At the r2SCAN meta-GGA level, cubic NbTaNa$_{2}$O$_{6}$ in Fm$\bar{3}$m ([110] axis strained by +2%, remaining dimensions unchanged) shows a mean distance to the nearest neighbour of 2.145 Å, a shortest distance from Nb to its first shell of neighbours of 1.972 Å and a longest distance from Nb to its first shell of neighbours of 1.994 Å. At the DFT (PBEsol) level, tetragonal VTaSe$_{5}$ in I4mm (under an applied pressure of 6 GPa) shows a volume of 22.4 Å³/atom. According to CHGNet 0.3.0 (machine-learned potential), monoclinic V$_{2}$BiTaO$_{10}$ in Pm has a volume of 14.3 Å³/atom. At the PET-OMAD-S (machine-learned potential) level, zinc-blende gallium(III) antimonide shows a volume of 28.5 Å³/atom. According to DFT (PBE), an isolated sheet of germanium(II) sulfide (biaxially strained in plane by -2%) (remark: without LO-TO splitting) has a highest zone-center phonon frequency of 328 cm-1. At the EAM (force field) level, orthorhombic Ni$_{2}$Co$_{3}$Pd$_{5}$ in Cmmm shows a bulk modulus of 176 GPa. At the PET-MAD-S 1.6 (machine-learned potential) level, tetragonal AgLiCl$_{2}$ in I4$_{1}$/amd shows a volume of 19.6 Å³/atom. At the DFT (PBE) level, rhombohedral LaSb$_{2}$FeO$_{6}$ in R3 (under an applied pressure of 2.5 GPa) shows a net magnetic moment of 0.50 μB/atom. At the HSE06 hybrid DFT level, tetragonal AlZrNbN$_{3}$ in I4mm shows a calculated band gap of 0.00 eV. According to SevenNet-0 (machine-learned potential), trigonal LuLa$_{3}$O$_{6}$ in P3m1 has a formation energy of -3.47 eV/atom. According to PBE+D3(BJ), Janus SnSSe in P3m1 (-1% biaxial strain in the (0001) plane) has a volume of 23.8 Å³/atom. According to PET-OMat-S+D3(BJ) (machine-learned potential), rhombohedral indium monophosphide in R$\bar{3}$m has a bulk modulus of 58 GPa. Measurements on InP (cubic, F-43m) find a bulk modulus of 71 GPa. According to DFT (PBEsol), rhombohedral magnesium germanium nitride in R$\bar{3}$m (biaxial ε$_{∥}$ = -2%, (0001) plane) has a strain normal to the (0001) plane of 0.498 %. According to r2SCAN meta-GGA, In5P4As in R3m (+2.25% shear strain between [0001] and [1-100]) has a mean distance to the nearest neighbour of 2.563 Å, a shortest distance from As to its first shell of neighbours of 2.602 Å and a longest distance from As to its first shell of neighbours of 2.638 Å. At the DFT (PBEsol) level, CaF2-type cobalt disilicide (biaxial ε$_{∥}$ = -1%, (111) plane) shows a density of states within about 0.2 eV of the Fermi level of 0.335 states/eV per atom, a mean Fermi velocity of 7.593 10⁵ m/s, an energy relative to the unstrained cell of 2.942 meV/atom and a mean in-plane stress, positive in tension of -3.696 GPa. At the DFT (PBE) level, rhombohedral HfFe$_{2}$SrO$_{6}$ in R3 ((0001) biaxial strain, ε$_{∥}$ = +3%, ε$_{⊥}$ = 0) shows a net magnetic moment of 0.00 μB/atom. At the PBE+U level, hexagonal Cd$_{13}$Au$_{9}$Eu$_{4}$ in P$\bar{6}$m2 shows a lattice constant a of 12.86 Å and a lattice constant c of 4.438 Å. At the PBEsol+D3(BJ) level, hexagonal Cs$_{3}$IBr$_{2}$ in P$\bar{6}$m2 shows a hole mass (harmonic mean over directions) of 2.086 m_e, a shear modulus (Hill average) of 4.58 GPa, a Young's modulus (Hill average) of 12.36 GPa, an elastic constant C11 of 15.25 GPa and an elastic constant C12 of 11.97 GPa. According to GW (G0W0@PBE), hexagonal HgPbSeTe in P6$_{3}$mc (biaxial ε$_{∥}$ = +2.4%, (0001) plane) has a calculated band gap of 0.59 eV. According to r2SCAN meta-GGA, orthorhombic Sn$_{4}$Cu$_{4}$AgAu$_{3}$ in Amm2 (remark: doubtful: it includes the strain energy of another functional's geometry) has a formation energy of -0.04 eV/atom. According to PET-MAD-S 1.6 (machine-learned potential), triclinic Al$_{2}$GaInSb$_{4}$ in P1 (Cm configuration, 54% heteroatomic pairs) has an energy relative to the Cm order with 46% unlike pairs of 2.030 meV/atom. At the DFT (PBEsol) level, CuTa in Pm-3m shows a density of 13.87 g/cm³, a mean distance to the nearest neighbour of 2.669 Å, a lattice constant a of 3.082 Å and a mean distance from the Ta site to its 8 nearest neighbours of 2.669 Å. At the DFT (PBE) level, Ga5AlP3As3 in Pm (+3.6% biaxial strain in the (010) plane) shows a volume of 23.5 Å³/atom. According to MACE-MPA-0 (machine-learned potential), an isolated sheet of zirconium disulphide (remark: without LO-TO splitting) has a highest zone-center phonon frequency of 312 cm-1. According to non-SCC DFTB+LJ (tight binding), an isolated sheet of boron nitride (-1.2% uniaxial strain along the shortest lattice vector) (remark: without LO-TO splitting) has a highest zone-center phonon frequency of 1487 cm-1. According to r2SCAN meta-GGA, hexagonal Mn$_{2}$In$_{2}$N$_{3}$Cl$_{3}$ in P$\bar{6}$m2 (constrained to the Y$_{2}$Mn$_{2}$N$_{3}$Cl$_{3}$ lattice) has a density of states within about 0.2 eV of the Fermi level of 0.149 states/eV per atom, a spin polarisation near the Fermi level of 8.23 % and a largest spin moment on one atom of 3.942 μB. At the GW (G0W0@PBE) level, tetragonal PbTiO3 in P4mm shows a calculated band gap of 3.53 eV. At the DFT (PBE) level, rhombohedral In$_{2}$Sc$_{2}$YN$_{5}$ in R3m shows a hole mass (harmonic mean over directions) of 0.425 m_e. According to DFT (PBEsol), tetragonal Hf$_{2}$ZrBa$_{3}$O$_{9}$ in P4/mmm (biaxial ε$_{∥}$ = +0.5%, (001) plane) has a volume of 14.5 Å³/atom. At the MACE-MPA-0 (machine-learned potential) level, Sc2GaAlS5O in Cm shows a volume of 18.7 Å³/atom. According to r2SCAN meta-GGA, trigonal Sn$_{5}$Li$_{13}$ in P$\bar{3}$m1 has a volume of 18.0 Å³/atom. As measured, it has a volume of 18.20 Å³/atom (diffraction). According to HSE06@PBE, an isolated sheet of HgGeCl$_{6}$ has an electron affinity of 4.63 eV.